First-principles data

compound & symmetry & system & method & remark & result & experimental value \\
\hline
rhombohedral Fe1 Pd1 & R-3m & under 1.5 GPa & PBEsol & - & mass density 10.24 g/cm³; avg. NN distance rNN 2.636 Å; shortest Pd–X distance (X any atom) 2.636 Å & - \\
orthorhombic Au1 Nb1 O7 Se2 & Cmcm & - & vdW-DF-cx & - & ΔEf -1.1 eV/atom & - \\
trigonal B2 N1 P1 & P3m1 & biaxial ε∥ = +2%, (11-20) plane & GW (G₀W₀@PBE) & - & calculated minimum direct band gap 1.535 eV & - \\
rhombohedral F2 Lu1 Se2 Y1 & R-3m & biaxial ε∥ = +1.6%, (0001) plane & PBE & - & softest optical mode frequency at q = 0 (negative if unstable) 38.57 cm-1; average high-frequency dielectric constant 5.462 & - \\
monoclinic Ge1 N8 Si3 Sn2 & Pm & - & PBEsol & - & mean atomic volume 12 Å3/atom & - \\
hexagonal Na2 Os1 Se4 & P-62m & - & PBE & - & density of electronic states g(E) within roughly 0.4 eV on either side of the Fermi level 0.728 states/eV per atom & - \\
tetragonal Ge2 Ni1 Pt1 Ti2 & P-4m2 & - & PBEsol & - & directionally averaged hole effective mass (harmonic mean) 0.734 m₀ & - \\
hexagonal Ga1 Zn5 & P-6m2 & -3% uniaxial deformation along [1-100] & WC & - & mean atomic volume 14 Å3/atom & - \\
tetragonal C1 N1 Nb1 V1 & P4/mmm & biaxial ε∥ = -1.2%, (001) plane & PET-OMAD-S (machine-learned potential) & - & strain energy per atom 6.356 meV atom⁻¹; half-trace of the in-plane stress tensor (compression negative) -9.153 GPa & - \\
tetragonal O3 Ru1 Sr1 & P4/mmm & - & PBEsol & - & density of electronic states g(E) within roughly 0.4 eV on either side of the Fermi level 0.655 states/eV per atom; largest local magnetic moment (spin contribution) 1.011 μ_B & O3 Ru1 Sr1 (Pnma): ordered moment = 1.4 μB (for Ru, neutron powder diffraction) \\
orthorhombic Mo2 W1 & Fmmm & biaxial ε∥ = +1%, (100) plane & PBE & - & distance from molybdenum to the furthest atom in its first coordination sphere 2.762 Å; (100) out-of-plane strain -0.688 % & - \\
cubic K3 Sb1 & Fm-3m & under 2 GPa & r²SCAN & - & mean atomic volume 34 Å3/atom & K3 Sb1 (P63/mmc) at ambient pressure: volume = 42.02 Å³/atom (diffraction) \\
trigonal Al2 As3 Ga1 & P3m1 & - & LDA & - & mean atomic volume 22 Å3/atom & - \\
orthorhombic As2 B4 N1 P1 & Pmm2 & under 4.5 GPa & GFN1-xTB (tight binding) & - & mean atomic volume 13 Å3/atom & - \\
tetragonal P2 Te1 & P4/nmm & - & rev-vdW-DF2 & - & density of electronic states g(E) within roughly 0.2 eV on either side of the Fermi level 0.370 states/eV per atom & - \\
rhombohedral Al1 As5 Ga2 In2 & R3m & R3m ordering, 21% unlike pairs & PBEsol & - & mass density 5.141 g/cm³; avg. NN distance rNN 2.498 Å; unit-cell parameter a 4.126 Å; cell length c 101.3 Å & - \\
α-Li3AlH6 & - & +3% axial strain along [0001] at fixed cross-section & MS2 & - & directionally averaged hole effective mass (harmonic mean) 1.030 m₀ & - \\
monoclinic Ge1 O6 Ti2 & C2 & - & PBE & doubtful & calculated minimum direct band gap 3.782 eV & - \\
monoclinic ordered Sn0.25Ge0.75Se & Pm & +0.75% uniaxial deformation along [010] & GW (G₀W₀@PBE) & - & calculated energy band gap 0.8 eV & - \\
Si3GeN4SeO & P1 & P1 order with 46% unlike pairs & HSE06 & - & calculated energy band gap 4.9 eV & - \\
14H-SiC & P3m1 & +1.6% uniaxial strain along [1-100] & PET-OMat-S (machine-learned potential) & - & strain energy per atom 3.692 meV atom⁻¹; uniaxial stress (tension positive) 7.054 GPa & - \\
In2Ag3Sn2 & C2/m & - & PBE & - & unit-cell parameter a 5.841 Å; b-axis lattice constant 3.432 Å; cell length c 15.98 Å; mass density 8.268 g/cm³; avg. NN distance rNN 2.952 Å; interaxial angle β in the conventional cell 97.46 ° & - \\
tetragonal Hf3 O8 Sn1 & P-4m2 & - & MACE-MPA-0 (machine-learned potential) & - & mean atomic volume 11 Å3/atom & - \\
ZnGeH6 & Imma & - & revPBE+D3 & doubtful: it includes the strain energy of another functional's geometry & ΔEf 0.4 eV/atom & - \\